Simulation summary

NbSnTe4 (space group P2/m)
functional: r2SCAN
density of states N(E) averaged over approximately E_F ± 0.2 eV: 0.426 states/eV per atom

γ′-Ni3Ti
functional: LDA
volume per atom: 10.9 Å³ per atom
measured: Ni3Ti (P63/mmc): volume 11.67 Å³/atom (diffraction)

La2FeAlO6 (space group I4/m), +1.5% biaxial strain in the (110) plane
functional: PBE
remark: doubtful: the cells may be in different spin or electronic states, so their differences needn't come from the stated change
D_calc: 6.403 g/cm^3
mean nearest-neighbor separation: 2.046 angstrom
minimum first-shell distance around Fe: 2.021 angstrom
largest Fe–ligand distance in the first coordination shell: 2.046 angstrom
relative change in the (110) interplanar spacing: 0.527 %

CrH2 (chromium dihydride) (space group Fm-3m)
functional: PBE
remark: not the ground state
Poisson's ratio (Hill): 0.252
aggregate compressional wave velocity V_P: 7.631 km s⁻¹
transverse elastic wave velocity in the polycrystal: 4.396 km s⁻¹
Debye temperature derived from elastic moduli: 810.2 K

CdNiO6Si2 (space group C2/c)
functional: PBE
average distance from the Cd site to its 8 nearest neighbors: 2.559 angstrom

O6PbSrTi2 (space group Fm-3m)
functional: LDA
Poisson's ratio (Hill): 0.264
aggregate compressional wave velocity V_P: 7.162 km s⁻¹
transverse elastic wave velocity in the polycrystal: 4.059 km s⁻¹
Debye temperature derived from elastic moduli: 592.8 K

Si5Sn (space group I-4m2)
functional: LAK
calculated lowest direct bandgap: 0.782 eV

Cd2HgTe3 (space group P3m1)
functional: PBEsol
lowest optical-branch frequency at the BZ center (negative for an imaginary mode): 19.76 cm^-1